{"formula": "SbAs", "sg": "R3m, No. 160", "case": "sheared by +3% between the [11-20] and [0001] axes", "xc": "PBEsol", "remark": "without LO-TO splitting", "highest phonon wavenumber at q = 0 (without LO–TO splitting) [1/cm]": 170}
{"formula": "Pb4S3Se", "sg": "R-3m", "case": "-2.4% uniaxial strain along [0001], other dimensions held", "xc": "PET-MAD-S 1.6 (machine-learned potential)", "remark": "without LO-TO splitting", "highest phonon wavenumber at q = 0 (without LO–TO splitting) [1/cm]": 242}
{"formula": "AgNO3", "sg": "R-3c, No. 167", "xc": "PBEsol", "remark": "without LO-TO splitting", "highest phonon wavenumber at q = 0 (without LO–TO splitting) [1/cm]": 1308}
{"formula": "K2NaInAs2", "sg": "Ibam", "xc": "r²SCAN+D3(BJ)", "remark": "without LO-TO splitting", "highest phonon wavenumber at q = 0 (without LO–TO splitting) [1/cm]": 218}
{"formula": "GaAs", "case": "+1.5% isotropic strain within the (001) plane", "experimental value": "unstrained GaAs (F-43m): highest zone-centre phonon 269.1 cm⁻¹ (polycrystal, 295 K, micro-Raman)", "xc": "r2SCAN", "remark": "without LO-TO splitting", "highest phonon wavenumber at q = 0 (without LO–TO splitting) [1/cm]": 260}
{"formula": "cubic LaAlO3", "sg": "Pm-3m", "case": "-1% biaxial strain in the (111) plane", "xc": "PET-OMat-S (machine-learned potential)", "remark": "without LO-TO splitting", "highest phonon wavenumber at q = 0 (without LO–TO splitting) [1/cm]": 672}
{"formula": "OsCaO2Te", "sg": "P4/mmm, No. 123", "xc": "SevenNet-0 (machine-learned potential)", "remark": "without LO-TO splitting", "highest phonon wavenumber at q = 0 (without LO–TO splitting) [1/cm]": 377}
{"formula": "Ge5Si", "sg": "P3m1, No. 156", "case": "-2% isotropic strain within the (0001) plane", "xc": "Tersoff (force field)", "remark": "without LO-TO splitting", "highest phonon wavenumber at q = 0 (without LO–TO splitting) [1/cm]": 445}
{"formula": "Ga6WHf", "sg": "C2/m, No. 12", "xc": "SevenNet-l3i5 (machine-learned potential)", "remark": "without LO-TO splitting", "highest phonon wavenumber at q = 0 (without LO–TO splitting) [1/cm]": 197}
{"formula": "BAl7N8", "sg": "Pm, No. 6", "xc": "PBE", "remark": "without LO-TO splitting", "highest phonon wavenumber at q = 0 (without LO–TO splitting) [1/cm]": 937}
{"formula": "Sn2Pb3S2Se3", "sg": "R3m, No. 160", "xc": "PBE", "remark": "without LO-TO splitting", "highest phonon wavenumber at q = 0 (without LO–TO splitting) [1/cm]": 215}
{"formula": "AlGa5P6", "sg": "C222, No. 21", "case": "-1.2% isotropic strain within the (001) plane", "xc": "r2SCAN", "remark": "without LO-TO splitting", "highest phonon wavenumber at q = 0 (without LO–TO splitting) [1/cm]": 455}